Calculations on Mo₂FeBe₃ in P6₃/mmc with r²SCAN yield a magnetization M of 0.00 μB/atom.
Calculations on MnCu in Pnma with r²SCAN yield an average volume per atom of 12.9 Å3/atom.
With HSE, we obtain for Li₂ZrSiO₅ in P4/nmm a calculated energy gap of 6.54 eV.
Calculations on Li5Cr7Mo4O19 in P1 with r2SCAN+U yield a ρ of 5.13 g cm⁻³ and a ΔE vs. competing phases of 65 meV per atom.
Calculations on Sr₂CaAlO₄F in Fmmm with HSE yield a calculated minimum direct energy gap of 6.47 eV, a ρ of 4.47 g cm⁻³ and a ΔE vs. competing phases of 27 meV per atom.
Calculations on LaSbSiO₆ in P2₁/m with r²SCAN yield a ρ of 5.28 g cm⁻³, a ΔE vs. competing phases of 159 meV per atom and a cohesive energy of 5.70 eV atom⁻¹.
Calculations on delafossite CuAlO₂ in R-3m with r2SCAN+rVV10 yield a magnetization M of 0.00 μB/atom.
With r²SCAN, we obtain for ScAgSn₂ in P4/mmm an average volume per atom of 21.6 Å3/atom.
Calculations on LaAcMo₂N₆ in R3 with HSE yield a calculated minimum direct energy gap of 2.21 eV.
Calculations on Li₂CoZrO₄ in I-4m2 with r²SCAN yield a ΔHf of -2.48 eV atom⁻¹.
Calculations on BaOs₂B₂ in I4/mmm with GGA-PBE yield a ΔHf of -0.18 eV atom⁻¹.
Calculations on EuAu in Cmcm with r²SCAN yield a calculated energy gap of 0.00 eV.
Calculations on Ti₆MoIr in I4/mmm with r²SCAN yield a largest local moment of 0.96 μB, a magnetisation μ0M of 0.00 T, an abs((N_↑ − N_↓)/(N_↑ + N_↓)) at EF of 0.0 % and a min(E_non-FM) − EFM of -10 meV per magnetic atom.
Calculations on Na2TiCl4 in Pbam with r²SCAN (remark: the magnetic order is undecided) yield a magnetization M of 0.29 μB/atom.
Experiment gives CsHgF3 (Pm-3m) a volume of 19.09 Å³/atom (diffraction). Calculations on cubic perovskite CsHgF3 in Pm-3m with GGA-PBE yield an average volume per atom of 20.3 Å3/atom.
Calculations on ErZnF₅ in C2/c with r²SCAN yield a ρ of 5.47 g cm⁻³ and a ΔE vs. competing phases of 62 meV per atom.